Q: What does PBEsol give for TiNbCo4Al2 (space group P-4m2) (-1% biaxial strain in the (001) plane) (remark: doubtful: the average over energy may be far from the value at the Fermi level itself, and can even change the other way)?
A: The near-Fermi-level density of states (DOS, window half-width ≈ 0.2 eV) is 0.885 states/eV per atom.

Q: What does MACE-MPA-0 (machine-learned potential) give for SiSn (space group Imm2)?
A: The θ_D from elastic constants is 226.6 K.

Task: estimate the PBEsol result for Co (space group Fm-3m).
Answer: near-Fermi-level density of states (DOS, window half-width ≈ 0.2 eV) 1.142 states/eV per atom, Fermi velocity averaged over the Fermi surface 3.741 10⁵ m/s, DOS spin polarization near E_F -73.83 %, G_VRH 113.7 GPa, polycrystalline Young's modulus (Hill) 294.1 GPa and second-order elastic constant C44 162.4 GPa
When it is measured, the Young's modulus is 199.7 GPa (β (fcc), 298 K) and the C44 is 92 GPa (298 K). When Co (P63/mmc) is measured, the shear modulus is 76.5 GPa.

Task: estimate the PBEsol result for intermetallic RuCo3Ag2 (space group Pmmm) (on the lattice of RuCo3Ni2).
Answer: magnetic moment per atom 0.84 μ_B/atom

Task: estimate the LAK result for Bi (space group Pm-3m) (at 10 GPa) (remark: doubtful).
Answer: near-Fermi-level density of states (DOS, window half-width ≈ 0.2 eV) 0.480 states/eV per atom

Q: What does PBE give for tantalum tungsten chromium phosphide (Ta2WCrP4) (space group P3m1)?
A: The near-Fermi-level density of states (DOS, window half-width ≈ 0.2 eV) is 0.513 states/eV per atom.

Q: What does PET-OMAD-S+D3(BJ) (machine-learned potential) give for VCu3Se2S2 (space group Cmm2) (+2.4% biaxial strain in the (010) plane)?
A: The atomic volume is 19.1 Å^3/atom.

Q: What does MACE-MPA-0 (machine-learned potential) give for SnGeSi2O8 (space group Cmm2) (-2% biaxial strain in the (001) plane)?
A: The atomic volume is 9.3 Å^3/atom.

Q: What does PBEsol give for HfTiO4 (space group I-4m2) (+2% uniaxial strain along [001])?
A: The unit-cell parameter a is 3.854 Å, the c is 10.23 Å, the mass per unit volume is 6.348 g cm⁻³, the avg. NN distance r_NN is 1.981 Å, the minimum first-shell coordination distance d_min of Hf is 2.010 Å and the longest Hf bond length in the first coordination shell is 2.151 Å.
Experimentally, unstrained HfTiO4 (Pbcn) has a density of 7.21 g/cm³.

Q: What does MACE-MPA-0 (machine-learned potential) give for a two-dimensional (2D) nanosheet of MoTaSeTe3 (+0.5% uniaxial strain in its plane, at right angles to a shortest lattice vector)?
A: The strain energy E_s is 0.169 meV atom⁻¹ and the uniaxial stress as force per unit width (positive for tension) is 0.294 N/m.

Q: What does PBE give for TaSi7C8 (space group R3m) (+2.4% uniaxial strain along [0001])?
A: The atomic volume is 11.2 Å^3/atom.

Q: What does PBEsol+D3 give for CuCa2O2Cl2 (space group I4/mmm) (+2% biaxial strain in the (001) plane)?
A: The calculated band-gap energy is 0.00 eV.
Experiment gives unstrained CuCa2O2Cl2 (I4/mmm) a band gap of 2.0 eV (single crystal, 77 K, scanning tunnelling spectroscopy).

Q: What does r2SCAN give for strontium manganese oxide (Sr2Mn2O5) (space group Pbam) (remark: not the ground state)?
A: The longest O bond length in the first coordination shell is 2.024 Å.

Task: estimate the r2SCAN result for TaSiC2 (space group R3m) (-2.4% uniaxial strain along [1-100]).
Answer: unit-cell parameter a 3.151 Å, c 16.67 Å, mass per unit volume 7.981 g cm⁻³, avg. NN distance r_NN 1.944 Å, minimum first-shell coordination distance d_min of Ta 2.037 Å and longest Ta bond length in the first coordination shell 2.179 Å

Task: estimate the AM05 result for LiH (space group Fm-3m) (+2% biaxial strain in the (001) plane).
Answer: atomic volume 8.4 Å^3/atom
As measured, unstrained LiH (Fm-3m) has a volume of 8.45 Å³/atom (diffraction).

Q: What does PBE give for tetragonal HfSrO3 (space group I4/mcm) (remark: doubtful)?
A: The orientationally averaged effective hole mass (harmonic average) is 2.198 m0.

Task: estimate the PBE+D3(BJ) result for WSSe (space group R3m).
Answer: unit-cell parameter a 3.218 Å, c 18.54 Å, mass per unit volume 8.833 g cm⁻³ and avg. NN distance r_NN 2.452 Å

Task: estimate the PBE result for vanadium manganese boride (VMnB8) (space group P2/m).
Answer: average V-site bond length (12 nearest neighbors) 2.190 Å

Task: estimate the r2SCAN result for thallium aluminum arsenide (TlAlAs2) (space group P4/mmm) (remark: doubtful: it relaxed to a cell whose proportions differ from the given one's by over 8%).
Answer: atomic volume 22.5 Å^3/atom

Q: What does HSE06@PBE give for magnesium oxide (MgO2) (space group Pa-3) (-0.5% biaxial strain in the (110) plane)?
A: The calculated band-gap energy is 6.60 eV.
In the lab, MgO2 (Pa-3) shows an optical gap of 4.41 eV (nanostructure, UV-Vis absorption).

Q: What does r2SCAN give for omega-phase Ti?
A: The atomic volume is 17.0 Å^3/atom.
In experiments on Ti (P63/mmc), the volume is 17.66 Å³/atom (diffraction).

Task: estimate the GW (G0W0@PBEsol) result for rock-salt MgSe.
Answer: calculated min. direct gap 3.884 eV
In experiments on MgSe (zincblende, F-43m), the band gap is 4.0 eV.

Task: estimate the PBE0@PBE result for Mg2CdZnO4 (space group Pm) (-1% biaxial strain in the (001) plane).
Answer: calculated min. direct gap 3.521 eV

Q: What does MACE-MPA-0+D3(BJ) (machine-learned potential) give for Ga4TeSe2S (space group P3m1) (P3m1 order with 12% unlike pairs)?
A: The second-order elastic constant C44 is 11.30 GPa, the Γ-point frequency of the computational cell's topmost phonon branch is 297.5 cm-1 and the energy per atom referenced to the P3m1-ordered phase with 25% unlike pairs is 0.777 meV atom⁻¹.